DFT results

Q: What does r2SCAN+rVV10 shifted to the HSE06 gap give for monoclinic Sr3Pa2MgP6 (space group C2/m)?
A: The n(0) is 3.26, the electronic dielectric constant is 10.7, the index of refraction at 589 nm is 4.09, the long-wavelength Δn is 0.281, the double refraction for 589 nm light is 0.489 and the E_onset (direct absorption, α = 1/μm) is 1.64 eV.

Q: What does r2SCAN+rVV10 shifted to the HSE06 gap give for monoclinic C12H16CdN2O8 (space group C2/m)?
A: The n(0) is 1.69, the electronic dielectric constant is 2.86, the index of refraction at 589 nm is 1.72, the long-wavelength Δn is 0.298, the double refraction for 589 nm light is 0.331 and the νd is 30.

Task: estimate the r2SCAN+U shifted to the HSE06 gap result for NiWO4 (space group C2/m).
Answer: n(0) 2.09, electronic dielectric constant 4.37, index of refraction at 589 nm 2.15, long-wavelength Δn 0.059, double refraction for 589 nm light 0.064 and νd 27

Q: What does r2SCAN shifted to the HSE06 gap give for cubic NaMgCoH6 (space group F-43m)?
A: The n(0) is 1.92, the electronic dielectric constant is 3.69, the index of refraction at 589 nm is 1.96, the νd is 35, the E_onset (direct absorption, α = 1/μm) is 5.19 eV and the calculated onset energy in excess of the band gap Eg is 0.74 eV.

Q: What does r2SCAN+rVV10 shifted to the HSE06 gap give for Tl2HfBr4F2 (space group C2/m)?
A: The n(0) is 2.04, the electronic dielectric constant is 4.15, the index of refraction at 589 nm is 2.10, the long-wavelength Δn is 0.199, the double refraction for 589 nm light is 0.232 and the νd is 22.

Task: estimate the r2SCAN shifted to the HSE06 gap result for monoclinic K2AuH3 (space group C2/c).
Answer: n(0) 1.95, electronic dielectric constant 3.82, index of refraction at 589 nm 2.12, long-wavelength Δn 0.188, double refraction for 589 nm light 0.324 and E_onset (direct absorption, α = 1/μm) 1.85 eV

Task: estimate the r2SCAN+rVV10 shifted to the HSE06 gap result for monoclinic CsTm5Te8 (space group C2/m).
Answer: n(0) 2.73, electronic dielectric constant 7.43, index of refraction at 589 nm 3.18, long-wavelength Δn 0.109, double refraction for 589 nm light 0.207 and E_onset (direct absorption, α = 1/μm) 1.88 eV

Task: estimate the r2SCAN+rVV10 shifted to the HSE06 gap result for rhombohedral TeSe2 (space group R-3m).
Answer: n(0) 4.66, electronic dielectric constant 21.7, index of refraction at 589 nm 5.53, long-wavelength Δn 0.473, double refraction for 589 nm light 0.335 and E_onset (direct absorption, α = 1/μm) 0.85 eV

Task: estimate the r2SCAN shifted to the HSE06 gap result for monoclinic YAgSnS3 (space group C2/m).
Answer: n(0) 3.00, electronic dielectric constant 9.02, index of refraction at 589 nm 3.48, long-wavelength Δn 0.302, double refraction for 589 nm light 0.687 and E_onset (direct absorption, α = 1/μm) 1.95 eV

Task: estimate the r2SCAN+rVV10 shifted to the HSE06 gap result for monoclinic C16H15BrN2O2 (space group Cc).
Answer: n(0) 1.93, electronic dielectric constant 3.72, index of refraction at 589 nm 2.39, long-wavelength Δn 0.572, double refraction for 589 nm light 1.514 and E_onset (direct absorption, α = 1/μm) 2.13 eV

Task: estimate the r2SCAN+rVV10 shifted to the HSE06 gap result for monoclinic CsK(OH)I (space group P21/m).
Answer: n(0) 1.69, electronic dielectric constant 2.85, index of refraction at 589 nm 1.72, long-wavelength Δn 0.016, double refraction for 589 nm light 0.015 and νd 31

Task: estimate the r2SCAN shifted to the HSE06 gap result for tetragonal Na2Ca2F7 (space group P-4m2).
Answer: n(0) 1.80, electronic dielectric constant 3.23, long-wavelength Δn 1.013, double refraction for 589 nm light 4.860, E_onset (direct absorption, α = 1/μm) 1.79 eV and calculated onset energy in excess of the band gap Eg 0.00 eV

Q: What does r2SCAN+rVV10 shifted to the HSE06 gap give for orthorhombic K2AgTaS4 (space group Fddd)?
A: The n(0) is 2.14, the electronic dielectric constant is 4.59, the index of refraction at 589 nm is 2.25, the long-wavelength Δn is 0.113, the double refraction for 589 nm light is 0.131 and the νd is 14.

Task: estimate the r2SCAN shifted to the HSE06 gap result for Li5NAt2 (space group Immm).
Answer: n(0) 2.08, electronic dielectric constant 4.32, index of refraction at 589 nm 2.19, long-wavelength Δn 0.024, double refraction for 589 nm light 0.031 and νd 11

Task: estimate the r2SCAN+rVV10 shifted to the HSE06 gap result for monoclinic C6H18N4O6 (space group P21/c).
Answer: n(0) 1.57, electronic dielectric constant 2.48, index of refraction at 589 nm 1.59, long-wavelength Δn 0.090, double refraction for 589 nm light 0.096 and νd 56

Q: What does r2SCAN shifted to the HSE06 gap give for rhombohedral Li2CaMg2Si2 (space group R-3m)?
A: The n(0) is 3.64, the electronic dielectric constant is 13.3, the index of refraction at 589 nm is 5.47, the long-wavelength Δn is 0.237, the double refraction for 589 nm light is 0.203 and the E_onset (direct absorption, α = 1/μm) is 1.64 eV.

Task: estimate the r2SCAN shifted to the HSE06 gap result for HfZrPt2Sn2 (space group Pm).
Answer: n(0) 3.85, electronic dielectric constant 14.8, index of refraction at 589 nm 4.96, long-wavelength Δn 0.001, double refraction for 589 nm light 0.004 and E_onset (direct absorption, α = 1/μm) 2.18 eV

Q: What does r2SCAN shifted to the HSE06 gap give for monoclinic cesium hexafluoroscandate (Cs3ScF6) (space group P21/c)?
A: The n(0) is 1.50, the electronic dielectric constant is 2.24, the index of refraction at 589 nm is 1.51, the long-wavelength Δn is 0.001, the double refraction for 589 nm light is 0.001 and the νd is 79.

Q: What does r2SCAN shifted to the HSE06 gap give for Bi2CdGeO6 (space group Pbcn)?
A: The n(0) is 2.13, the electronic dielectric constant is 4.53, the index of refraction at 589 nm is 2.20, the long-wavelength Δn is 0.089, the double refraction for 589 nm light is 0.100 and the νd is 21.

Task: estimate the r2SCAN+rVV10 shifted to the HSE06 gap result for monoclinic Rb2PuO2Cl4 (space group C2/m).
Answer: n(0) 1.75, electronic dielectric constant 3.08, index of refraction at 589 nm 1.80, long-wavelength Δn 0.033, double refraction for 589 nm light 0.044 and νd 19

Task: estimate the r2SCAN+rVV10 shifted to the HSE06 gap result for VOF3 (space group P212121).
Answer: n(0) 1.91, electronic dielectric constant 3.66, index of refraction at 589 nm 1.97, long-wavelength Δn 0.071, double refraction for 589 nm light 0.076 and νd 24

Task: estimate the r2SCAN+rVV10 shifted to the HSE06 gap result for monoclinic Rb2CdZn2Se4 (space group C2/m).
Answer: n(0) 2.31, electronic dielectric constant 5.33, index of refraction at 589 nm 2.45, long-wavelength Δn 0.082, double refraction for 589 nm light 0.108 and E_onset (direct absorption, α = 1/μm) 2.91 eV

Task: estimate the r2SCAN+rVV10 shifted to the HSE06 gap result for monoclinic C14H14N4O7 (space group P21).
Answer: n(0) 1.80, electronic dielectric constant 3.23, index of refraction at 589 nm 1.93, long-wavelength Δn 0.441, double refraction for 589 nm light 0.660 and E_onset (direct absorption, α = 1/μm) 2.62 eV

Q: What does r2SCAN shifted to the HSE06 gap give for cubic perovskite potassium zinc fluoride?
A: The n(0) is 1.48, the electronic dielectric constant is 2.19, the index of refraction at 589 nm is 1.49, the νd is 92, the E_onset (direct absorption, α = 1/μm) is 8.07 eV and the calculated onset energy in excess of the band gap Eg is 1.71 eV.
In the lab, KZnF3 (Pm-3m) shows a refractive index of 1.53 (at 589 nm) and an electronic permittivity of 2.17 (single crystal, infrared reflectivity at room temperature).

Q: What does r2SCAN+rVV10 shifted to the HSE06 gap give for monoclinic KSe3 (space group C2)?
A: The n(0) is 2.74, the electronic dielectric constant is 7.50, the index of refraction at 589 nm is 3.44, the long-wavelength Δn is 0.884, the double refraction for 589 nm light is 2.031 and the E_onset (direct absorption, α = 1/μm) is 1.22 eV.

Q: What does r2SCAN shifted to the HSE06 gap give for BaCN2 (space group P3121)?
A: The n(0) is 1.95, the electronic dielectric constant is 3.79, the index of refraction at 589 nm is 1.99, the long-wavelength Δn is 0.048, the double refraction for 589 nm light is 0.053 and the νd is 28.

Q: What does r2SCAN+rVV10 shifted to the HSE06 gap give for rhombohedral ThHTeI (space group R3m)?
A: The n(0) is 2.65, the electronic dielectric constant is 7.01, the index of refraction at 589 nm is 2.89, the long-wavelength Δn is 0.063, the double refraction for 589 nm light is 0.107 and the νd is 7.3.

Q: What does r2SCAN shifted to the HSE06 gap with spin–orbit coupling give for cubic Cs2BaPbF6 (space group Fm-3m)?
A: The n(0) is 1.57, the electronic dielectric constant is 2.46, the index of refraction at 589 nm is 1.59, the νd is 42, the E_onset (direct absorption, α = 1/μm) is 5.50 eV and the calculated onset energy in excess of the band gap Eg is 0.06 eV.

Q: What does r2SCAN+rVV10 shifted to the HSE06 gap give for K3Na3ScCl8 (space group R-3m)?
A: The n(0) is 1.60, the electronic dielectric constant is 2.56, the index of refraction at 589 nm is 1.64, the long-wavelength Δn is 0.029, the double refraction for 589 nm light is 0.049 and the E_onset (direct absorption, α = 1/μm) is 1.76 eV.

Q: What does r2SCAN shifted to the HSE06 gap give for AlCrSe3 (space group Pnma)?
A: The n(0) is 2.66, the electronic dielectric constant is 7.08, the index of refraction at 589 nm is 3.22, the long-wavelength Δn is 0.111, the double refraction for 589 nm light is 0.279 and the E_onset (direct absorption, α = 1/μm) is 2.07 eV.

Task: estimate the r2SCAN+rVV10 shifted to the HSE06 gap result for cubic ordered Cs0.25Na0.75SrCl3 (space group Im-3).
Answer: n(0) 1.61, electronic dielectric constant 2.58, index of refraction at 589 nm 1.63, νd 47, E_onset (direct absorption, α = 1/μm) 6.61 eV and calculated onset energy in excess of the band gap Eg 0.06 eV

Task: estimate the r2SCAN+rVV10 shifted to the HSE06 gap result for C12H14N2O (space group P21).
Answer: n(0) 1.70, electronic dielectric constant 2.89, index of refraction at 589 nm 1.73, long-wavelength Δn 0.135, double refraction for 589 nm light 0.149 and νd 31